DFT results

Experimentally, unstrained GaSb (F-43m) has a shear modulus of 34.2 GPa (isotropic average of measured elastic constants), a longitudinal speed of sound of 4.3 km/s and a transverse speed of sound of 2.52 km/s. Experimentally, unstrained GaSb (cubic, F-43m) has a Young's modulus of 76 GPa (298 K). Experimentally, unstrained GaSb (sphalerite, F-43m) has a Poisson's ratio of 0.3. Calculations on gallium antimonide (-3% uniaxial strain along [001]) with GGA-PBEsol yield a polycrystalline shear modulus in the Voigt-Reuss-Hill approximation of 30.85 GPa, a modulus of elasticity (Hill average) of 77.70 GPa, a strain energy E$_{s}$ of 4.545 meV atom⁻¹, a Hill-averaged Poisson ratio of 0.259, a longitudinal wave speed c$_{L}$ in a polycrystal of 4.105 km/s and a speed of sound (shear waves, polycrystal) of 2.340 km/s.

Calculations on BaPd2P2 (I4/mmm) with PET-OMAD-S (machine-learned potential) yield a polycrystalline shear modulus in the Voigt-Reuss-Hill approximation of 44.18 GPa, a modulus of elasticity (Hill average) of 116.2 GPa, a c$_{11}$ of 147.7 GPa, a c$_{12}$ of 80.22 GPa, a c$_{13}$ of 84.94 GPa and a c$_{33}$ of 148.6 GPa.

With SevenNet-0 (machine-learned potential), we obtain for VW$_{2}$MoC$_{4}$ (vanadium tungsten molybdenum carbide) (Pmm2) a polycrystalline shear modulus in the Voigt-Reuss-Hill approximation of 129.9 GPa, a modulus of elasticity (Hill average) of 347.0 GPa, a Hill-averaged Poisson ratio of 0.335, a longitudinal wave speed c$_{L}$ in a polycrystal of 6.771 km/s, a speed of sound (shear waves, polycrystal) of 3.371 km/s and a θ$_{D}$ from elastic constants of 519.0 K.

Measurements on BP (F-43m) at ambient pressure find a shear modulus of 136 GPa, a Young's modulus of 362 GPa (polycrystal, nanoindentation), a C12 of 100 GPa (293 K) and a Poisson's ratio of 0.19. Measurements on BP (zincblende, F-43m) at ambient pressure find a C11 of 315 GPa and a C44 of 160 GPa (298 K, Brillouin scattering). Calculations on zinc blende boron phosphide (at 20 GPa) with PET-OMAD-S (machine-learned potential) yield a polycrystalline shear modulus in the Voigt-Reuss-Hill approximation of 148.5 GPa, a modulus of elasticity (Hill average) of 368.6 GPa, a c$_{11}$ of 385.8 GPa, a c$_{12}$ of 163.6 GPa, a c$_{44}$ of 180.3 GPa and a Hill-averaged Poisson ratio of 0.241.

Calculations on SrMg$_{3}$O$_{4}$ (strontium magnesium oxide) (Pm$\bar{3}$m) with SevenNet-l3i5+D3(BJ) (machine-learned potential) yield a polycrystalline shear modulus in the Voigt-Reuss-Hill approximation of 83.82 GPa, a modulus of elasticity (Hill average) of 202.9 GPa, a Hill-averaged Poisson ratio of 0.210, a longitudinal wave speed c$_{L}$ in a polycrystal of 7.635 km/s, a speed of sound (shear waves, polycrystal) of 4.624 km/s and a θ$_{D}$ from elastic constants of 666.7 K.

In the lab, BaO (Fm-3m) shows a shear modulus of 36.79 GPa (rock salt, 296 K, adiabatic, Hill average of single-crystal constants, ultrasonic pulse), a C11 of 125.7 GPa (single crystal, 293 K, ultrasonic), a C12 of 48.1 GPa (single crystal, 293 K, ultrasonic) and a C44 of 35.5 GPa (single crystal, 293 K, ultrasonic). With GGA-PBEsol, we obtain for rock-salt BaO (Fm-3m) a polycrystalline shear modulus in the Voigt-Reuss-Hill approximation of 37.70 GPa, a modulus of elasticity (Hill average) of 97.46 GPa, a c$_{11}$ of 136.6 GPa, a c$_{12}$ of 49.24 GPa, a c$_{44}$ of 34.16 GPa and a maximum phonon frequency at Γ (simulation cell) of 168.0 cm^-1.

Calculations on Zn2SSe (P3m1) with GGA-PBEsol yield a polycrystalline shear modulus in the Voigt-Reuss-Hill approximation of 30.61 GPa, a modulus of elasticity (Hill average) of 80.39 GPa, a c$_{11}$ of 114.8 GPa, a c$_{12}$ of 54.56 GPa and a c$_{13}$ of 42.47 GPa.

Calculations on intermetallic NbRuPtAl (P4mm) with PET-MAD-S 1.6 (machine-learned potential) yield a polycrystalline shear modulus in the Voigt-Reuss-Hill approximation of 65.44 GPa, a modulus of elasticity (Hill average) of 177.0 GPa, a c$_{11}$ of 245.5 GPa, a c$_{12}$ of 180.6 GPa, a c$_{13}$ of 166.2 GPa and a c$_{33}$ of 283.2 GPa.